Calculated properties

1. KVO$_{2}$(SeO$_{3}$) (No. 4): r²SCAN hole self-trapping energy 0.79 eV, depth of the self-trapped hole's level 1.82 eV
2. α-PdSn$_{2}$: r²SCAN energy of formation -0.33 eV/atom; vs measured: formation enthalpy -0.518 eV per atom (at 300 K, by direct drop calorimetry)
3. Ti6ON (P-31c): r²SCAN calculated band gap 0.00 eV
4. 2H-carborundum: r2SCAN+rVV10 density 3.23 g/cm³, energy above competing phases -319 meV/atom, cohesive energy 6.58 eV/atom; vs measured: density 3.2 g/cm³ (2H wurtzite, single crystal, X-ray density, X-ray diffraction); SiC (phase not stated): cohesive energy 1230 kJ/mol (enthalpy of atomization)
5. La$_{4}$TiO$_{4}$Se$_{4}$ (No. 12): HSE energy of formation -2.88 eV/atom
6. LiPr$_{2}$Ni$_{2}$ (No. 71): r²SCAN energy of formation -0.13 eV/atom
7. Mn$_{3}$Co$_{8}$Si$_{5}$ (No. 221), neutral manganese vacancy defect, Mn-rich: r²SCAN defect formation energy 2.35 eV
8. MgZnGa$_{2}$S$_{5}$ (No. 6): HSE energy of formation -0.99 eV/atom
9. AlTaO4 (Pbcn): HSE calculated least direct gap 5.03 eV, calculated band gap with spin-orbit coupling 4.97 eV
10. Mg$_{2}$TeSe (No. 187): r2SCAN+rVV10 bulk modulus 58 GPa
11. Pt$_{7}$Zn (No. 225), (1 1 1) surface plane: r²SCAN surface energy 1.64 J/m2
12. fcc elemental iron (No. 225), (3 3 1) surface plane: r²SCAN work function 4.09 eV; vs measured: Fe (γ, Fm-3m): work function 4.68 eV (flagged relatively uncertain, photoemission)
13. Mg14GeTe16 (Cmm2): r2SCAN+rVV10 energy of formation -0.90 eV/atom
14. MgAuScO$_{3}$ (No. 160): HSEsol calculated least direct gap 3.08 eV, calculated band gap with spin-orbit coupling 2.82 eV, density 6.79 g/cm³, energy above competing phases 43 meV/atom
15. Ag$_{2}$BeSiSe$_{4}$ (No. 82), carriers: holes: HSE06 without spin-orbit coupling, averaged at 300 K, over all directions mean hole mass in HSE06 without spin-orbit coupling 0.90 mₑ
16. AcScS$_{3}$ (No. 62), (1 0 0) surface plane, slab: large: the study of adsorption in HSE06 (starting from r2SCAN+rVV10's structures) adsorption energy of CO by HSE06 -0.42 eV